- MgAl5, (010) film, thickness ≈ 7 Å, indexed as {110} in the underlying cubic cell: DFT-PBEsol a-axis lattice constant 4.982 Å, lattice parameter b 14.08 Å, nearest-neighbor distance averaged over all atoms 2.790 Å, separation of the outermost nuclei along the surface normal 6.157 Å
- MgZnO2 (space group R-3m), (11-20)-oriented surface, 6.1 Å thick: hybrid DFT (HSE06) theoretical energy gap 2.51 eV [observed: Mg0.5Zn0.5O (alloy): band gap = 4.5 eV (film)]
- TiSnSe4 (space group Imma), (110)-oriented surface, 10.4 Å thick: DFT-PBE electron affinity (EA) 5.20 eV
- WIrO4 (space group Cmmm), (100)-oriented surface, 13.2 Å thick: DFT-PBE surface energy σ 1.58 J m-2
- CoIrPt4Ni2Si8 (space group Cm): DFT (r2SCAN) electronic density of states near the Fermi level (within about 0.4 eV) 0.259 states/eV per atom
- NbS2, sheet: DFT (r2SCAN) work function Φ 5.49 eV
- L10 NiFe, (110)-oriented surface, 3.5 Å thick: DFT-PBEsol net spin moment 1.78 μB/atom
- GaAlSb2 (space group Pmc21), (010) surface, 22.5 Å film: DFT-PBEsol electron affinity (EA) 4.09 eV
- Pb3Cd2SeTe4 (space group R-3m), (11-20)-oriented surface, 6.6 Å thick: DFT-PBEsol E_vac − E_VBM 4.64 eV
- β-Sn3N4 (space group P63/m): rev-vdW-DF2 (remark: doubtful: the gap is so narrow that the bands may be inverted) harmonic mean of the directional hole effective masses 3.669 mₑ
- ZrSnS4 (space group P3m1), Sb_S defect (site 3 of 4), 25% Sb-doped: PBE+D3(BJ) theoretical energy gap between occupied and unoccupied states 0.000 eV
- BaBiO2Cl (space group Cmcm), (100) surface, 5.8 Å film: DFT-PBE theoretical min. direct gap 2.492 eV [observed: bulk BaBiO2Cl (Cmcm): band gap = 3.71 eV (powder, UV-vis diffuse reflectance)]